Computed values

Calculations on As1 Ga1 In1 N1 (#6) with SevenNet-l3i5 (machine-learned potential) yield a volume of 19 Å³ per atom. With HSE, we obtain for BaMgPH (P63mc) a volume of 23 Å³ per atom. Calculations on P1 Pb1 (#12) with optB88-vdW yield a volume of 26 Å³ per atom. With r²SCAN, we obtain for Ni1 Rh2 Ta1 (#123) a volume of 14 Å³ per atom. With r²SCAN, we obtain for Cl6 Cs1 Sb1 (#148) ((0001) plane strained biaxially by -1.2%) a volume of 30 Å³ per atom. With r²SCAN+rVV10, we obtain for Ni1 Sb1 Zr2 (#38) a volume of 20 Å³ per atom. Calculations on LiTiPtAl (F-43m) with DFT-LDA yield a volume of 14 Å³ per atom. With rigid-ion Morse (force field), we obtain for ZrTi2O6 (Cm) (at 7.5 GPa) (remark: doubtful) a volume of 11 Å³ per atom. With rMS-RPBEl, we obtain for delafossite AgInO2 (R-3m) (-1.2% uniaxial strain along [1-100]) a volume of 15 Å³ per atom. When unstrained AgInO2 (R-3m) is measured, the volume is 14.63 Å³/atom (diffraction). With GGA-PBEsol, we obtain for Ge1 Mg1 O6 Sc2 (#164) ((0001) plane strained biaxially by -0.8%) a volume of 12 Å³ per atom. Calculations on Al1 In3 P4 (#160) with PET-OMat-S (machine-learned potential) yield a volume of 25 Å³ per atom. Calculations on Al1 Ga1 Ta2 (#5) with r²SCAN yield a volume of 16 Å³ per atom.